{"compound": "CoCuPd8", "space_group": "Cmmm", "method": "PBEsol", "volume [Å³/atom]": 13.9}
{"compound": "ordered HgS0.25Se0.5Te0.25", "space_group": "Cmmm", "system": "at the lattice parameters of Eu4SSe2Te", "method": "PBEsol", "remark": "without LO-TO splitting", "highest zone-center phonon frequency [cm-1]": 121}
{"compound": "HgTe", "space_group": "F-43m", "expt.": "HgTe (zinc blende, F-43m): highest zone-centre phonon 116 cm⁻¹ (film, 1.5 K, resonant Raman scattering)", "method": "MACE-MPA-0 (machine-learned potential)", "remark": "without LO-TO splitting", "highest zone-center phonon frequency [cm-1]": 96}
{"compound": "MgSnF6", "space_group": "R-3", "method": "PBEsol", "volume [Å³/atom]": 14.0}
{"compound": "Sr2SnSe3", "space_group": "P-3m1", "method": "r2SCAN", "density [g/cm³]": 4.894, "mean distance to the nearest neighbour [Å]": 3.100, "lattice constant a [Å]": 4.394, "lattice constant c [Å]": 10.77, "mean distance from the Sn site to its 6 nearest neighbours [Å]": 3.076}
{"compound": "PdPtTe2", "space_group": "C2/m", "method": "r2SCAN", "volume [Å³/atom]": 21.9}
{"compound": "ordered BeMgSe1.5S0.5", "space_group": "Cm", "method": "PBEsol", "bulk modulus [GPa]": 64}
{"compound": "NbW5Ta2", "space_group": "I4/mmm", "method": "HSE06", "formation energy [eV/atom]": -0.08}
{"compound": "zircon-type YVO4", "system": "+1% axial strain in the [001] direction", "expt.": "unstrained YVO4 (zircon, I41/amd): band gap 3.8 eV (single crystal, optical absorption and reflectance)", "method": "HSEsol", "calculated smallest direct gap [eV]": 4.342}
{"compound": "IrPt2Al2", "space_group": "P-3m1", "system": "under 10 GPa pressure", "method": "PBEsol", "remark": "without LO-TO splitting", "highest zone-center phonon frequency [cm-1]": 391}
{"compound": "Ba3SiO", "space_group": "Imma", "method": "PBEsol", "remark": "without LO-TO splitting", "highest zone-center phonon frequency [cm-1]": 310}
{"compound": "CsInSe", "space_group": "Cmcm", "method": "r2SCAN", "formation energy [eV/atom]": -0.97}
{"compound": "YInS2", "space_group": "R-3m", "method": "PBEsol", "density [g/cm³]": 4.540, "mean distance to the nearest neighbour [Å]": 2.825, "lattice constant a [Å]": 3.916, "lattice constant c [Å]": 22.13, "mean distance from the Y site to its 6 nearest neighbours [Å]": 2.722}
{"compound": "cubic ScN", "system": "under biaxial strain of +3% in the (110) plane, other dimensions fixed", "expt.": "ScN (Fm-3m): highest zone-centre phonon 340.7 cm⁻¹ (film, spectroscopic ellipsometry)", "method": "PET-OMat-S (machine-learned potential)", "remark": "without LO-TO splitting", "highest zone-center phonon frequency [cm-1]": 235}
{"compound": "CsScO2", "space_group": "P6_3/mmc", "method": "WC", "hole mass (harmonic mean over directions) [m_e]": 0.999}
{"compound": "ferroelectric LiNbO3", "space_group": "R3c", "system": "under biaxial strain of +1% in the (11-20) plane, other dimensions fixed", "method": "r2SCAN", "energy relative to the unstrained cell [meV/atom]": 1.871, "mean in-plane stress, positive in tension [GPa]": 2.759}
{"compound": "SrAgSi3", "space_group": "Fmm2", "method": "rSCAN", "density of states within about 0.4 eV of the Fermi level [states/eV per atom]": 0.237}
{"compound": "ordered Hf0.5Zr0.5Br4", "space_group": "P2", "method": "LDA", "remark": "doubtful: it includes the strain energy of another functional's geometry", "energy of mixing from ZrBr4 and HfBr4 in the P2/c structure [meV/atom]": -0.072}
{"compound": "VCrB2", "space_group": "Amm2", "system": "under 10 GPa pressure", "method": "GAM", "density of states within about 0.2 eV of the Fermi level [states/eV per atom]": 0.515, "mean Fermi velocity [10⁵ m/s]": 3.674}
{"compound": "tungstenite (WS2)", "space_group": "P6_3/mmc", "system": "under 2 GPa pressure", "expt.": "WS2 (2H, P63/mmc) at ambient pressure: band gap 1.4 eV (bulk, indirect)", "method": "SOGGA11", "calculated band gap [eV]": 1.09}
{"compound": "Sb", "space_group": "I4/mmm", "method": "SCAN", "density of states within about 0.2 eV of the Fermi level [states/eV per atom]": 0.643, "mean Fermi velocity [10⁵ m/s]": 14.52}
{"compound": "ordered W0.5Mo0.5Rh", "space_group": "Pmmm", "method": "HSE06", "remark": "doubtful", "mean Fermi velocity [10⁵ m/s]": 8.007}
{"compound": "TiTa2C2", "space_group": "Immm", "method": "HSE12s", "density of states within about 0.4 eV of the Fermi level [states/eV per atom]": 0.345}
{"compound": "HfZr2Pt3Sn3", "space_group": "Amm2", "method": "PET-OMAD-S (machine-learned potential)", "volume [Å³/atom]": 19.3}
{"compound": "ZrTiTe4Br4", "space_group": "C2", "method": "r2SCAN+D3(BJ)", "mean electron effective mass [m_e]": 0.36}
{"compound": "HfW", "space_group": "P2_1/m", "system": "at the lattice parameters of TiW", "method": "HSE06", "calculated band gap [eV]": 0.00}
{"compound": "wurtzite ZnSe", "space_group": "P6_3mc", "expt.": "volume 22.39 Å³/atom (diffraction)", "method": "LDA", "volume [Å³/atom]": 21.5}
{"compound": "FeB-type HfSi", "space_group": "Pnma", "system": "at 7.5 GPa", "expt.": "HfSi (Pnma) at ambient pressure: volume 16.97 Å³/atom (diffraction)", "method": "HSE06", "volume [Å³/atom]": 16.3}
{"compound": "NaCaAt3", "space_group": "P63/mmc", "method": "r2SCAN", "density [g/cm³]": 4.734, "mean distance to the nearest neighbour [Å]": 3.415, "lattice constant a [Å]": 8.536, "lattice constant c [Å]": 7.705, "mean distance from the Na site to its 12 nearest neighbours [Å]": 4.396}
{"compound": "Ta2MoN3", "space_group": "R32", "method": "PBEsol+DMFT", "largest lasting moment of a d shell in the paramagnet [μB]": 0.109, "largest instantaneous moment of a d shell [μB]": 1.655, "mass enhancement of the quasiparticles": 1.058}
{"compound": "NbCu2", "space_group": "I4/mmm", "system": "at the lattice parameters of NbPt2", "method": "WC", "calculated band gap [eV]": 0.00}
{"compound": "InB4Sb5", "space_group": "Imm2", "method": "PBEsol", "calculated band gap [eV]": 0.00}